Computed values

ordered Sn<sub>1.5</sub>Ge<sub>0.5</sub>SiN<sub>4</sub> in C2 (uniaxially strained by -0.8% along [010]) was studied in PBE, where its electron effective mass equals 0.20 electron masses.

Within MACE-MPA-0+D3(BJ) (machine-learned potential), MoSSe in P-6m2 (uniaxially strained by -0.5% along [11-20]) is found to have an energy relative to the unstrained cell of 0.334 meV/atom and a uniaxial stress, positive in tension of -1.138 GPa.

Within vdW-DF-cx, Li<sub>2</sub>ZnSnS<sub>4</sub> in I-4 is found to have an electron effective mass of 0.37 electron masses.

Within PBE, TiWMoAl in F-43m is found to have an elastic constant C44 of 95.66 GPa, a Drude plasma energy (mean over directions) of 3.543 eV, a resistivity times mean free path, ρλ (mean over directions) of 12.08 10⁻¹⁶ Ω m² and a Poisson's ratio (Hill average) of 0.401.

ordered Al<sub>0.5</sub>Ga<sub>0.5</sub>As in P-4m2 was studied in PET-OMat-S (machine-learned potential), where its volume equals 23.7 Å³ per atom.

orthorhombic BaCl2 in Pnma (-0.75% biaxial strain in the (100) plane) was studied in PBE, where its calculated band gap equals 4.98 eV.

A 2D sheet of Al<sub>6</sub>Se<sub>5</sub>S was studied in PBE (remark: doubtful), where its electron effective mass equals 0.51 electron masses.

NiAs-type NbS in P6<sub>3</sub>/mmc was studied in r2SCAN, where its volume equals 15.9 Å³ per atom. Measurements on it find a volume of 15.42 Å³/atom (diffraction).

ZrSiGe<sub>2</sub> in Pmm2 was studied in rSCAN (remark: doubtful), where its density of states within about 0.2 eV of the Fermi level equals 0.304 states/eV per atom and its mean Fermi velocity equals 6.713 10⁵ m/s.

Re₂SSe₃ in Cm was studied in rev-vdW-DF2, where its mean distance from the Re site to its 6 nearest neighbours equals 2.515 Å.

KCuCl<sub>2</sub> in P4/mmm was studied in r2SCAN+D3(BJ), where its volume equals 22.9 Å³ per atom.

Within PBE+D3(BJ), Hf<sub>2</sub>TiS<sub>3</sub>Se<sub>3</sub> in P3m1 (biaxially strained by +1.2% in the (0001) plane) is found to have a strain normal to the (0001) plane of -0.499 %.

A 2D sheet of AlN was studied in SCAN, where its hole mass (harmonic mean over directions) equals 1.471 m_e.

Within PBE+D3, MgZn<sub>4</sub>CdO<sub>6</sub> in C2 (remark: doubtful: it includes the strain energy of another functional's geometry) is found to have a formation energy of -1.55 eV per atom.

Within revPBE, Al<sub>3</sub>PAs<sub>2</sub> in P3m1 is found to have a hole mass (harmonic mean over directions) of 0.268 m_e, a shear modulus (Hill average) of 42.74 GPa, a Young's modulus (Hill average) of 106.5 GPa, an elastic constant C11 of 134.5 GPa and an elastic constant C12 of 41.92 GPa.

Within HSE06+D3(BJ)-ATM, ordered Hg<sub>0.25</sub>Zn<sub>0.75</sub>S<sub>0.75</sub>Te<sub>0.25</sub> in Cm (+1.5% [001] uniaxial strain, lateral dimensions fixed) (remark: doubtful: it includes the strain energy of another functional's geometry) is found to have an energy relative to the unstrained cell of 2.210 meV/atom.